{"compound": "Ba4As3", "space_group": "I-43d, no. 220", "system": "-3% uniaxial strain along [001]", "method": "PBEsol", "density [g/cm³]": 5.500, "mean distance to the nearest neighbour [Å]": 3.219, "shortest distance from Ba to its first shell of neighbours [Å]": 3.204, "longest distance from Ba to its first shell of neighbours [Å]": 3.812, "mean transverse strain [%]": 0.718}
{"compound": "In2GaN2Sb", "space_group": "P3m1, no. 156", "method": "PBEsol", "density [g/cm³]": 6.773, "mean distance to the nearest neighbour [Å]": 2.194, "lattice constant a [Å]": 3.291, "lattice constant c [Å]": 23.48, "mean distance from the N site to its 4 nearest neighbours [Å]": 2.065}
{"compound": "Au3TaSe3S", "space_group": "R3m, no. 160", "method": "PBE", "density [g/cm³]": 7.604, "mean distance to the nearest neighbour [Å]": 2.473, "lattice constant a [Å]": 8.540, "lattice constant c [Å]": 10.79, "mean distance from the Ta site to its 4 nearest neighbours [Å]": 2.476}
{"compound": "antiperovskite Ti3InC", "space_group": "Pm-3m", "method": "PBEsol", "density [g/cm³]": 6.069, "mean distance to the nearest neighbour [Å]": 2.273, "lattice constant a [Å]": 4.198, "mean distance from the In site to its 12 nearest neighbours [Å]": 2.969, "expt.": "a = 4.199 Å (perovskite)"}
{"compound": "Y3ScO6", "space_group": "R3, no. 146", "method": "PBEsol", "density [g/cm³]": 4.627, "mean distance to the nearest neighbour [Å]": 2.153, "lattice constant a [Å]": 5.671, "lattice constant c [Å]": 15.76, "mean distance from the Y site to its 6 nearest neighbours [Å]": 2.273}
{"compound": "PtMn", "space_group": "P4/mmm, no. 123", "system": "at 10 GPa, started as Cmmm", "method": "PBEsol", "density [g/cm³]": 15.17, "mean distance to the nearest neighbour [Å]": 2.641, "shortest distance from Pt to another atom [Å]": 2.641}
{"compound": "nickel (Ni)", "space_group": "Im-3m, no. 229", "method": "PBEsol", "density [g/cm³]": 9.320, "mean distance to the nearest neighbour [Å]": 2.386, "lattice constant a [Å]": 2.755, "mean distance from the Ni site to its 8 nearest neighbours [Å]": 2.386, "expt.": "Ni (Im-3m): a = 2.82 Å (film, 3.5 nm, grazing-angle XRD); Ni (cubic, Fm-3m): density = 8.9 g/cm³ (293 K)"}
{"compound": "Ta3S4", "space_group": "C2/m", "method": "PBE", "density [g/cm³]": 9.093, "mean distance to the nearest neighbour [Å]": 2.482, "lattice constant a [Å]": 13.59, "lattice constant b [Å]": 3.243, "lattice constant c [Å]": 6.079, "β of the conventional cell [°]": 113.8}
{"compound": "PbGe", "space_group": "I-4m2, no. 119", "method": "PBE", "density [g/cm³]": 8.799, "mean distance to the nearest neighbour [Å]": 2.980, "lattice constant a [Å]": 5.741, "lattice constant c [Å]": 3.204, "mean distance from the Ge site to its 6 nearest neighbours [Å]": 3.055}
{"compound": "beta-cobalt", "system": "spins alternating (001) planes", "method": "PBEsol", "density [g/cm³]": 9.949, "mean distance to the nearest neighbour [Å]": 2.405, "expt.": "Co (fcc, Fm-3m): density = 8.8 g/cm³ (298 K)"}
{"compound": "sodium arsenide (Na3As)", "space_group": "P6_3/mmc, no. 194", "method": "PBEsol", "density [g/cm³]": 2.411, "mean distance to the nearest neighbour [Å]": 2.941, "lattice constant a [Å]": 5.046, "lattice constant c [Å]": 8.991, "mean distance from the Na site to its first shell of neighbours [Å]": 3.209, "expt.": "density = 2.36 g/cm³, a = 5.098, c = 9 Å (AsNa3 type (hP8))"}
{"compound": "Co3Fe", "space_group": "P-6m2, no. 187", "method": "PBE", "density [g/cm³]": 8.725, "mean distance to the nearest neighbour [Å]": 2.475, "lattice constant a [Å]": 2.496, "lattice constant c [Å]": 8.206, "mean distance from the Fe site to its 12 nearest neighbours [Å]": 2.521}
{"compound": "boron phosphide (BP)", "space_group": "P6_3/mmc, no. 194", "method": "rVV10", "density [g/cm³]": 2.096, "mean distance to the nearest neighbour [Å]": 1.858, "lattice constant a [Å]": 3.219, "lattice constant c [Å]": 7.379, "mean distance from the P site to its 3 nearest neighbours [Å]": 1.858, "expt.": "BP (cubic, F-43m): density = 2.97 g/cm³"}
{"compound": "manganese(II) sulfide (MnS)", "space_group": "P6_3/mmc, no. 194", "method": "PBEsol", "density [g/cm³]": 5.388, "mean distance to the nearest neighbour [Å]": 2.377, "lattice constant a [Å]": 3.302, "lattice constant c [Å]": 5.678, "mean distance from the S site to its 6 nearest neighbours [Å]": 2.377, "expt.": "MnS (alabandite, Fm-3m): density = 4.05 g/cm³ (given as specific gravity, natural mineral)"}
{"compound": "ordered Sn0.5Si0.5C", "space_group": "Pmm2, no. 25", "method": "rev-vdW-DF2", "density [g/cm³]": 4.768, "mean distance to the nearest neighbour [Å]": 1.860, "lattice constant a [Å]": 2.637, "lattice constant b [Å]": 3.057, "lattice constant c [Å]": 7.379, "mean distance from the Sn site to its 4 nearest neighbours [Å]": 2.529}
{"compound": "sodium aluminate (NaAlO2)", "space_group": "Fd-3m, no. 227", "method": "PBE", "density [g/cm³]": 2.108, "mean distance to the nearest neighbour [Å]": 2.134, "lattice constant a [Å]": 8.023, "mean distance from the Na site to its 20 nearest neighbours [Å]": 3.385, "expt.": "NaAlO2 (β, Pna21): density = 2.74 g/cm³"}
{"compound": "B3Al5N8", "space_group": "Pm, no. 6", "method": "PBEsol", "density [g/cm³]": 3.341, "mean distance to the nearest neighbour [Å]": 1.688, "lattice constant a [Å]": 5.087, "lattice constant b [Å]": 2.907, "lattice constant c [Å]": 9.392, "β of the conventional cell [°]": 90.20}
{"compound": "ordered CdS0.5Se0.5", "space_group": "P6_3mc, no. 186", "method": "PBE", "density [g/cm³]": 4.994, "mean distance to the nearest neighbour [Å]": 2.599, "lattice constant a [Å]": 4.290, "mean distance from the Cd site to its 4 nearest neighbours [Å]": 2.628}
{"compound": "Ge2Bi2Se5", "space_group": "Cm", "method": "r2SCAN", "density [g/cm³]": 6.275, "mean distance to the nearest neighbour [Å]": 2.649, "lattice constant a [Å]": 12.95, "lattice constant b [Å]": 5.792, "lattice constant c [Å]": 9.103, "β of the conventional cell [°]": 132.0}
{"compound": "α-tin monoxide", "space_group": "P4/nmm, no. 129", "method": "r2SCAN+D3(BJ)", "density [g/cm³]": 6.497, "mean distance to the nearest neighbour [Å]": 2.221, "lattice constant a [Å]": 3.800, "lattice constant c [Å]": 4.768, "mean distance from the Sn site to its 4 nearest neighbours [Å]": 2.221, "expt.": "density = 6.45 g/cm³ (given as specific gravity), a = 3.802, c = 4.836 Å (tetragonal)"}
{"compound": "TaMoTe4", "space_group": "P-6m2, no. 187", "method": "rev-vdW-DF2", "density [g/cm³]": 8.356, "mean distance to the nearest neighbour [Å]": 2.768, "lattice constant a [Å]": 3.606, "lattice constant c [Å]": 13.89, "mean distance from the Te site to its 3 nearest neighbours [Å]": 2.768}
{"compound": "cubic perovskite strontium cobaltite", "space_group": "Pm-3m, no. 221", "system": "-3% biaxial strain in the (001) plane", "method": "PBEsol", "density [g/cm³]": 6.137, "mean distance to the nearest neighbour [Å]": 2.009, "shortest distance from O to its first shell of neighbours [Å]": 1.832, "longest distance from O to its first shell of neighbours [Å]": 1.961, "strain normal to the (001) plane [%]": 3.871, "expt.": "unstrained SrCoO3 (perovskite, Pm-3m): density = 5.605 g/cm³ (from unit-cell volume)"}
{"compound": "ordered In0.5Al0.5BN2", "space_group": "P3m1, no. 156", "method": "PBEsol", "density [g/cm³]": 4.933, "mean distance to the nearest neighbour [Å]": 1.672, "lattice constant a [Å]": 2.938, "lattice constant c [Å]": 9.885, "mean distance from the In site to its 4 nearest neighbours [Å]": 2.060}
{"compound": "zinc oxide (ZnO)", "space_group": "P6_3mc, no. 186", "method": "PBEsol", "density [g/cm³]": 5.701, "mean distance to the nearest neighbour [Å]": 1.974, "lattice constant a [Å]": 3.230, "lattice constant c [Å]": 10.49, "mean distance from the O site to its 4 nearest neighbours [Å]": 1.975, "expt.": "ZnO (hexagonal, P63mc): density = 5606 kg/m³, or 5.606 g/cm³ (293 K)"}